In experiments on ZnO (P63mc), the band gap is 3.35 eV (300 K). With HSE06@PBE, we obtain for body-centered tetragonal ZnO a theoretical smallest valence-to-conduction band gap at the same k-point of 2.475 eV. With PBE, we obtain for GeSi2O6 in C2 (+1.6% biaxial strain in the (100) plane) (remark: doubtful) an orientationally averaged effective hole mass (harmonic average) of 3.727 mₑ. With PBEsol, we obtain for CoCu in P-6m2 (-2.4% biaxial strain in the (11-20) plane, other dimensions held) a mean density of states in a window of roughly ±0.2 eV centred on E$_F$ of 1.065 states/eV per atom, a ⟨v$_F$⟩ of 3.038 10⁵ m/s, a spin polarization ratio near the Fermi energy of -66.76 %, a maximum local spin moment of 1.493 Bohr magnetons and a direction-averaged in-plane stress σ$_{ip}$ (positive for tension) of -11.10 GPa. With PBE, we obtain for Al1 O6 Pb2 Ta1 in No. 25 an a of 3.986 angstrom, a lattice constant b of 7.907 angstrom, a c lattice constant of 3.989 angstrom, a ρ$_{calc}$ of 9.489 g/cm^3 and an average nearest-neighbour interatomic distance of 2.092 angstrom. With LDA, we obtain for C1 Ge1 Si1 Sn1 in No. 160 (+1% uniaxial strain along [0001]) a mean density of states in a window of roughly ±0.2 eV centred on E$_F$ of 0.040 states/eV per atom, a total energy per atom referenced to zero strain of 1.281 meV per atom and a stress along the uniaxial loading direction (positive for tension) of 2.256 GPa. In the lab, unstrained Cr2Se3 (R-3) shows a volume of 19.49 Å³/atom (diffraction). Calculations on Cr2Se3 in R-3 (+1.5% uniaxial strain along [0001]) with PBEsol yield a cell volume per atom of 18.5 Å³ per atom. Calculations on Y2Sc3AlN6 in Cm with MACE-MPA-0+D3(BJ) (machine-learned potential) yield a bulk elastic modulus of 164 GPa. Calculations on Al1 Ga1 Mg1 O4 in No. 160 (at 3 GPa) with r²SCAN yield an electron band mass of 0.34 mₑ. With WC, we obtain for In3 Li2 Pb1 Sn2 in No. 47 a DOS at E$_F$ of 0.446 states/eV per atom. As measured, Au2 O3 (Fdd2) has a = 10.52, b = 12.827, c = 3.838 Å (diffraction, on the paper's own axes) and a density of 11.33 g/cm³. Calculations on Au2 O3 in No. 43 with PBE yield a c lattice constant of 4.057 angstrom and a ρ$_{calc}$ of 10.54 g/cm^3. Calculations on tetragonal BaTiO$_3$ in No. 99 (+0.75% biaxial strain in the (001) plane) with PBE yield a strain perpendicular to the (001) plane of -1.246 %. With PBEsol, we obtain for Nb1 Si4 Ti1 W2 in No. 25 (+1% uniaxial strain along [010]) a mean density of states in a window of roughly ±0.2 eV centred on E$_F$ of 0.457 states/eV per atom, a total energy per atom referenced to zero strain of 1.036 meV per atom and a stress along the uniaxial loading direction (positive for tension) of 2.599 GPa. Calculations on Ga4Te2SeS in P3m1 with SevenNet-0+D3(BJ) (machine-learned potential) yield a cell volume per atom of 26.2 Å³ per atom. With LDA+U, we obtain for Cu1 Ge1 In2 O6 in No. 187 a maximum local spin moment of 0.746 Bohr magnetons. With PBEsol, we obtain for Bi1 Li1 O12 V4 in No. 2 a cell volume per atom of 11.8 Å³ per atom. With PBE, we obtain for ordered Ga$_{0.5}$In$_{0.5}$N in No. 156 a ρ$_{calc}$ of 6.345 g/cm^3, an average nearest-neighbour interatomic distance of 2.028 angstrom, an a of 3.398 angstrom, a c lattice constant of 16.69 angstrom and an In-site bond length averaged over the 4 nearest neighbours of 2.143 angstrom. With PBEsol, we obtain for C7 Nb3 Ta4 in No. 160 (+1% biaxial strain in the (0001) plane) an a of 3.175 angstrom, a c lattice constant of 53.51 angstrom, a ρ$_{calc}$ of 11.59 g/cm^3, an average nearest-neighbour interatomic distance of 2.227 angstrom, a min. Ta–1NN distance of 2.221 angstrom and a longest Ta–X distance (X = first-shell neighbor) of 2.235 angstrom. Calculations on HfTiWC in P-6m2 with r²SCAN yield an a of 3.075 angstrom, a c lattice constant of 14.76 angstrom, a ρ$_{calc}$ of 11.60 g/cm^3 and an average nearest-neighbour interatomic distance of 2.378 angstrom. With PBEsol, we obtain for Rb2MnTe2 in Ibam an orientationally averaged effective hole mass (harmonic average) of 0.659 mₑ and a maximum local spin moment of 4.068 Bohr magnetons. Calculations on Hg1 Ni1 Zn2 in No. 123 with PET-OMat-S (machine-learned potential) yield a cell volume per atom of 15.9 Å³ per atom. With r²SCAN, we obtain for C3 Ta2 V1 in No. 71 (-1.2% biaxial strain in the (001) plane) a cell volume per atom of 10.4 Å³ per atom. With rev-vdW-DF2, we obtain for Pd1 S1 Se1 in No. 29 (remark: doubtful) a Hill-averaged shear modulus G$_H$ of 20.92 GPa, a Young's modulus E in the Hill approximation of 53.79 GPa, a Poisson's ratio (Hill) of 0.286, a polycrystalline longitudinal elastic wave velocity v$_l$ of 3.428 km/s, a transverse wave speed c$_T$ in a polycrystalline solid of 1.878 km/s and a Θ$_D$ (elastic) of 228.6 K. With rVV10, we obtain for C3 Ge2 in No. 166 a cell volume per atom of 11.6 Å³ per atom. As measured, unstrained Cs3AlF6 (Fm-3m) has a volume of 20.26 Å³/atom (diffraction). With r²SCAN, we obtain for cubic Cs$_3$AlF$_6$ in No. 225 (-1% uniaxial strain along [111]) a cell volume per atom of 19.8 Å³ per atom.